DFT results

| Crystal | Symmetry | Case | Theory | Result | lab value |
|---|---|---|---|---|---|
| Li2V3Os3 | R32 | - | DFT-r2SCAN | net magnetic moment 0.0 μB/atom | - |
| orthorhombic BaBiAuO<sub>2</sub> | No. 63 | - | DFT-HSE06 | calculated band gap 2.2 eV | - |
| NaSi2N3 | Cmc21 | - | DFT-HSE06 | calculated band gap 5.8 eV | - |
| triclinic Rb<sub>8</sub>Ag<sub>2</sub>PbBi<sub>5</sub> | No. 1 | - | r2SCAN+rVV10 | volume 41 Å³/atom | - |
| rhombohedral KNbWO<sub>6</sub> | No. 160 | - | DFT-r2SCAN | volume 13 Å³/atom | - |
| rhombohedral CdZnGe<sub>2</sub>O<sub>6</sub> | No. 146 | - | DD-RSH-CAM with spin-orbit coupling | calculated band gap 5.1 eV | - |
| CsHgSbSe3 | Cmcm | - | r2SCAN+rVV10 | formation energy -0.6 eV/atom | - |
| monoclinic RbBeAs | No. 12 | - | DFT-HSE06 | volume 27 Å³/atom | - |
| fluorite-type mercuric fluoride | - | - | r2SCAN+D4 | density 9.35 g/cm³; energy above competing phases -224 meV/atom | - |
| tetragonal TaNb<sub>2</sub>Ge | No. 131 | - | isotropic Eliashberg theory in r2SCAN | superconducting temperature by isotropic Eliashberg theory 17.7 K | - |
| triclinic CuP<sub>4</sub>S<sub>3</sub>Br | No. 2 | - | r2SCAN+rVV10 | density 2.87 g/cm³; energy above competing phases -1 meV/atom; cohesive energy 3.48 eV/atom | - |
| Janus SnSeS | P3m1 | - | r2SCAN+rVV10 with independent particles and r2SCAN+rVV10's gap | electronic permittivity by independent particles 8.83; spread of the onset of absorption between polarisations 0.08 eV | - |
| trigonal Mg<sub>2</sub>CdAs<sub>2</sub> | No. 156 | - | DFT-HSE06 | net magnetic moment 0.0 μB/atom | - |
| monoclinic Li<sub>8</sub>GeO<sub>6</sub> | No. 8 | - | DFT-HSE06 | volume 9 Å³/atom | Li8GeO6 (P63cm): volume 9.37 Å³/atom (diffraction) |
| orthorhombic NaMgAs | No. 62 | - | HSE06+D3 | calculated least direct gap 2.13 eV; density 3.35 g/cm³; energy above competing phases -122 meV/atom | - |
| rhombohedral HfSe<sub>2</sub> (hafnium diselenide) | No. 160 | no spin | r2SCAN+rVV10 | volume 25 Å³/atom | - |